First-principles data

Within r2SCAN, a randomly substituted solid solution of Ti2Ga0.25Ge0.75C (P63/mmc) is found to have a ΔH_f of -0.9 eV atom⁻¹. Within r2SCAN, Al7BN8 (Cm) is found to have a ΔH_f of -1.5 eV atom⁻¹. A randomly substituted solid solution of Sr0.25Ca1.75SiO4 (P21/c) was studied in r2SCAN, where its ΔH_f equals -3.3 eV atom⁻¹. SrNb6O16 (Amm2) was studied in r2SCAN, where its ΔH_f equals -3.0 eV atom⁻¹. A randomly substituted solid solution of CaMo0.25Se0.75O4 (I41/a) was studied in r2SCAN, where its ΔH_f equals -2.0 eV atom⁻¹. Within r²SCAN+rVV10, CuHg2GaSe4 (I-4) is found to have a ΔH_f of -0.4 eV atom⁻¹. Within r²SCAN+rVV10, BaZrP (P4/nmm) is found to have a ΔH_f of -1.0 eV atom⁻¹. Within r2SCAN, rutile-type PdF2 is found to have a ΔH_f of -1.4 eV atom⁻¹. In the lab, it shows a formation enthalpy of -495 kJ/mol (at 298 K, by solution calorimetry).